Computed values

1. RbV2O5 in Pmmn, #59: SevenNet-0 (machine-learned potential) volume per atom 16.7 Å^3/atom
2. RbCuVN2 in P-4m2, #115: PET-OMat-S (machine-learned potential) volume per atom 16.4 Å^3/atom
3. Y2Sc5N7 in R-3m, #166, ε_biax = +1% in the (0001) plane: LDA volume per atom 11.9 Å^3/atom
4. CuPt-ordered InGaSb2, [0001] axis strained uniaxially by +1%: PBE+D3(BJ) volume per atom 32.4 Å^3/atom
5. Ga4AlAs5 in I-4, #82: PBE volume per atom 23.7 Å^3/atom
6. GeSi15 in Amm2, -2.4% biaxial strain in the (010) plane: PET-OMAD-S (machine-learned potential) volume per atom 19.6 Å^3/atom
7. Mg2CdSnS4 in Pmm2: rev-vdW-DF2 volume per atom 24.8 Å^3/atom
8. Li2SbNbO6 in R3, #146: PET-OMAD-S (machine-learned potential) volume per atom 10.5 Å^3/atom
9. cubic perovskite CsHgF3 in Pm-3m, +2.4% biaxial strain in the (001) plane: PET-OMat-S (machine-learned potential) volume per atom 21.0 Å^3/atom; vs observed: unstrained CsHgF3 (Pm-3m): volume 19.09 Å³/atom (diffraction)
10. AuAlBr4 in R-3m, #166: LDA volume per atom 23.8 Å^3/atom
11. Co2Pd2SiGe in P-6m2: PET-OMat-S (machine-learned potential) (remark: not the ground state) volume per atom 13.2 Å^3/atom
12. β-Sn3N4 in P63/m: r2SCAN volume per atom 16.6 Å^3/atom